DFT results

We ran r2SCAN on ZrSb in Fm-3m, No. 225 and found that its computed energy band gap is 0.0 eV.

When zinc-blende InP in F-43m (+0.75% uniaxial strain along [001]) is calculated with HSE06, the computed energy band gap is 1.3 eV. When unstrained InP (F-43m) is measured, the band gap is 1.35 eV (300 K).

We ran SCAN on AlRu₂Nb in P4/mmm, No. 123 and found that its computed energy band gap is 0.0 eV.

When SnAgMgLi in F-43m, No. 216 is calculated with LDA, the computed energy band gap is 0.0 eV.

We ran GW (G₀W₀@PBE) on 2H-SnS₂ and found that its computed energy band gap is 1.9 eV. Experiment gives it a band gap of 2.48 eV (2H polytype, hexagonal layered, single crystal, 0 K, FTIR optical absorption).

When Bi₃Sr in Pm-3m, No. 221 is calculated with optB88-vdW, the computed energy band gap is 0.0 eV. Experimentally, Bi3Sr (Pm-3m) has a band gap of 0 eV (L1_2, a metal, no gap).

When KLiSe in P4/nmm is calculated with HSE06, the computed energy band gap is 3.5 eV.

We ran HSEsol on rock-salt SrO and found that its computed energy band gap is 4.7 eV. When SrO (Fm-3m) is measured, the band gap is 5.8 eV.

When WMoPb₂O₈ in I-4, No. 82 is calculated with PBEsol, the computed energy band gap is 2.7 eV.

When PbCs₂Cl₆ in Fm-3m, No. 225 ((001) biaxial strain, ε_∥ = +2.4%, ε_⊥ = 0) is calculated with PBEsol, the computed energy band gap is 1.4 eV.

When ZrSnSe₄ in I-4, No. 82 is calculated with MS2, the computed energy band gap is 1.3 eV.

When Al₂GaAs₃ in I-4m2, No. 119 (keeping the GaAl₂P₃ lattice) is calculated with r2SCAN, the computed energy band gap is 1.6 eV.

When AlSrGeH in P3m1, No. 156 is calculated with HSE03, the computed energy band gap is 0.9 eV.

When Cu₂La in P6/mmm, No. 191 (keeping the LaGa₂ lattice) is calculated with MS2, the computed energy band gap is 0.0 eV.

We ran HSE06@PBE on CsRbF2 in P4/mmm and found that its computed energy band gap is 7.2 eV.

We ran HSE06 on K2NaRhF6 in Fm-3m and found that its computed energy band gap is 4.5 eV.

When VZrTiN3 in I4mm is calculated with r2SCAN, the computed energy band gap is 0.0 eV.

When rock-salt SrTe in Fm-3m, No. 225 is calculated with GW (G₀W₀@PBE), the computed energy band gap is 2.7 eV. Measurements on SrTe (Fm-3m) find a smallest direct gap of 3.6 eV (optical spectroscopy).

When PtRb₂Si₂ in P-3m1, No. 164 is calculated with MS2 (remark: doubtful: the gap is so narrow that the bands may be crossed or inverted), the computed energy band gap is 0.1 eV.

When CdLiAs in F-43m, No. 216 (keeping the LiZnAs lattice) is calculated with PBEsol, the computed energy band gap is 0.5 eV.

When Ta3VC2 in P3m1 is calculated with r2SCAN, the computed energy band gap is 0.0 eV.

When hcp Cd (3 GPa) is calculated with r2SCAN, the computed energy band gap is 0.0 eV. Experimentally, Cd (P63/mmc) at ambient pressure has a band gap of 0 eV (a metal, no gap).

We ran revPBE on anatase TiO₂ and found that its computed energy band gap is 2.2 eV. Measurements on it find a band gap of 3.2 eV (anatase).

When diamond (C) (+0.8% uniaxial deformation along [001]) is calculated with PBE, the computed energy band gap is 4.1 eV. As measured, unstrained C (diamond, Fd-3m) has a band gap of 5.47 eV (300 K).